Computed values

HfTaSi (space group P4/nmm), (100) surface, 11.3 Å film / rev-vdW-DF2 (remark: doubtful: it includes the strain energy of another functional's geometry) / E<sub>surf</sub>: 2.68 J/m^2
hexagonal titanium gallium silicide (Ti<sub>6</sub>GaSi) (space group P-6m2), neutral Ti vacancy defect (Vac<sub>Ti</sub>) (site 1 of 2), supercell size: 24 atoms, reference: pure elements / MACE-MPA-0 (machine-learned potential) / defect formation energy: 1.60 eV
tetragonal intermetallic Pt<sub>2</sub>PdNi<sub>6</sub> (space group P4<sub>2</sub>/mnm), (100) face, film 7.7 angstroms in thickness / optPBE-vdW / WF: 4.98 eV
monoclinic calcium thallium iodide (CaTl<sub>2</sub>I<sub>4</sub>) (space group C2/m) / SevenNet-l3i5 (machine-learned potential) / bulk modulus: 14 GPa
rhombohedral MgCN<sub>2</sub> (space group R-3m), (11-20) face, film 9.8 angstroms in thickness / DFT-PBEsol / E<sub>vac</sub> − E<sub>VBM</sub>: 5.46 eV
monoclinic intermetallic Ag<sub>2</sub>Zn<sub>3</sub>Ga<sub>2</sub> (space group C2/m), (001) face, film 19.6 angstroms in thickness / DFT-PBEsol / E<sub>surf</sub>: 0.76 J/m^2
monoclinic Cd<sub>4</sub>HgS<sub>2</sub>Te<sub>3</sub> (space group Cm) / DFT-PBEsol (remark: doubtful: the gap is so narrow that the bands may be inverted) / electron effective mass m*: 0.04 m0
KZrSe2F (space group P21/m), I substituting for Se (5-fold site), 1 in 16 / r²SCAN+SOC / computed maximum gap around the Fermi energy: 1.477 eV / computed energy separation between the highest filled and lowest empty states: 0.000 eV
YSc4AlN6 (space group Cm) / DFT-HSE06 / computed maximum gap around the Fermi energy: 1.251 eV / computed energy separation between the highest filled and lowest empty states: 1.251 eV
La2OS2 (space group Cmc21), (010) surface, 15.3 Å film / DFT-PBEsol / E<sub>surf</sub>: 0.84 J/m^2
Hf8Ni6CuAu (space group Cm) / PET-OMat-S (machine-learned potential) / formation energy per atom: -0.46 eV per atom
orthorhombic cesium lanthanum copper selenide (CsLa<sub>2</sub>CuSe<sub>4</sub>) (space group Cmcm), Sb substituting for Se (Sb<sub>Se</sub>) (next to 1 Cu), 1 of 16 replaced / DFT-HSE06 / energy of substitution: 3.25 eV
cubic iron silicide (FeSi<sub>2</sub>) (space group Fm-3m), (110) face, film 3.8 angstroms in thickness / DFT (LDA) (remark: doubtful) / WF: 4.76 eV; vs experimental value: FeSi2 (Cmce): work function = 4.7 eV (film, ultraviolet photoelectron spectroscopy)
Cs2LiIrBr6 (space group P-3m1), (11-20) surface, 7.4 Å film / PET-OMAD-S (machine-learned potential) / E<sub>surf</sub>: 0.13 J/m^2
orthorhombic intermetallic Nb<sub>13</sub>W<sub>3</sub> (space group Amm2) / DFT-r2SCAN / length of lattice vector a: 6.522 Å / lattice constant b: 9.277 Å / length of lattice vector c: 9.264 Å
trigonal niobium sulfide (NbS) (space group P3m1), Ni substituting for Nb (Ni<sub>Nb</sub>), 1 of 18 replaced / DFT-PBEsol / energy of substitution: 0.95 eV